Computed values

tetragonal BaO2 (space group I4/mmm) (+2% uniaxial strain along [100], other dimensions held) was studied in PBEsol (remark: without LO-TO splitting), where its top zone-centre optical mode equals 918 cm-1. Experimentally, unstrained BaO2 (I4/mmm) has a highest zone-centre phonon of 843 cm⁻¹ (powder, Raman).